| Formula | Space group | Functional | Result | observed |
|---|---|---|---|---|
| Ga4SiSe2 | #160 | PBE | net moment 0.00 μB/atom | - |
| P2BrCl7 | Cm | r2SCAN+D4 | volume 30.5 Å³/atom | - |
| bracewellite (CrO(OH)) | - | PBE | net moment 0.00 μB/atom | - |
| Th(PO4)Cl | #14 | r2SCAN+rVV10 | computed least direct gap 4.59 eV | - |
| monoclinic BaBiO3 | #12 | r2SCAN | computed band gap 0.31 eV | - |
| MoCr4GaSi2 | #140 | r2SCAN | largest atomic moment 2.80 μB; magnetisation 0.08 T; size of the spin polarisation at Fermi level 6 %; lead of parallel spins over the best other order -247 meV per magnetic atom | - |
| CeGa2 | #227 | PBE | volume 20.6 Å³/atom | - |
| BaInO2Cl | P4mm | r2SCAN | volume 21.3 Å³/atom | - |
| CsBa2IO6 | #129 | PBE | energy of formation -1.71 eV/atom | - |
| RbNdTe2 | #166 | r2SCAN+rVV10 | volume 39.1 Å³/atom | volume = 38.70 Å³/atom (diffraction) |
| Mg(SO3F)2·2H2O | #2 | r2SCAN+rVV10 | energy of formation -1.68 eV/atom | - |
| HfMo2Te2O12 | #114 | r2SCAN | density 5.69 g/cm³; energy above competing phases 58 meV/atom; cohesive energy 5.28 eV/atom | - |